Computed values

Crystal	Space group	System	Method	Remark	Calculated max. energy gap near E<sub>F</sub> [eV]	Calculated ε(lowest unoccupied) − ε(highest occupied) [eV]	measured
ordered Ga<sub>0.25</sub>Al<sub>0.75</sub>N	P2<sub>1</sub>	-	mTASK	-	5.154	5.154	Ga0.25Al0.75N (alloy, P63mc): band gap 5.2 eV (film, doped, 295 K, photoluminescence)
Tl<sub>3</sub>TeO<sub>3</sub>F<sub>3</sub>	R3	-	LDA	-	2.483	2.483	-
BN	F-43m	-	evGW0@r²SCAN	-	6.060	6.060	band gap 6.5 eV (cubic)
barytocalcite Ba<sub>0.5</sub>Ca<sub>0.5</sub>CO<sub>3</sub>	-	Si dopant on a C site (Si<sub>C</sub>) (site 2 of 2), 1 of 8 replaced	PBEsol	doubtful: the cell isn't fully relaxed	4.449	4.449	-